DFT results

SrTiN2 (P4/nmm)
functional: DFT-r2SCAN
calculated direct band gap: 1.18 eV
experimental value: band gap 1.63 eV (polycrystal, optical absorption edge)

MnTa15O41 (C2)
functional: DFT-HSE06
calculated direct band gap: 0.79 eV

BaC2 (R-3m)
functional: HSE06+D3
calculated direct band gap: 3.12 eV
calculated Eg^SOC: 2.50 eV
ρ: 4.86 g cm⁻³
ΔE vs. competing phases: 147 meV per atom
experimental value: BaC2 (tetragonal, I4/mmm): density 3.895 g/cm³ (X-ray)

BeSiAs2 (P-4m2)
functional: DFT-HSE06
calculated direct band gap: 1.59 eV
calculated Eg^SOC: 1.22 eV

Sr2Ge4TeO12 (P4/nbm)
functional: DFT-HSE06
calculated direct band gap: 4.27 eV
calculated Eg^SOC: 3.99 eV

Ag5Al3Se6I2 (I-43m)
functional: DFT-HSE06
calculated direct band gap: 2.01 eV

CsRb3Cd4Cl12 (Im-3)
functional: DFT-HSE06
calculated direct band gap: 3.45 eV
calculated Eg^SOC: 3.44 eV

ScInSe2 (R-3m)
functional: DFT-HSE06
calculated direct band gap: 1.46 eV

Tl3InO6 (Ia-3)
functional: DFT-HSE06
calculated direct band gap: 0.79 eV

TlCeSe2 (R-3m)
functional: DFT-HSE06
calculated direct band gap: 2.23 eV
calculated Eg^SOC: 2.15 eV

Sr6Sn2O (P21/c)
functional: DFT-HSE06
calculated direct band gap: 0.70 eV
calculated Eg^SOC: 0.47 eV

LuBeAlO4 (Pnma)
functional: DFT-HSE06
calculated direct band gap: 6.63 eV
calculated Eg^SOC: 6.60 eV
ρ: 6.45 g cm⁻³
ΔE vs. competing phases: 23 meV per atom

Hg3Zr2Ti3Br10 (Cm)
functional: DFT-HSE06
calculated direct band gap: 1.08 eV
calculated Eg^SOC: 1.01 eV

Y2Zr5O12S (P2_1/m)
functional: DFT-HSE06
calculated direct band gap: 4.60 eV

NiScAlO4 (P4122)
functional: r2SCAN+U
calculated direct band gap: 4.19 eV

AgAu2Al3O6 (C2/m)
functional: DFT-HSE06
calculated direct band gap: 2.23 eV
calculated Eg^SOC: 2.12 eV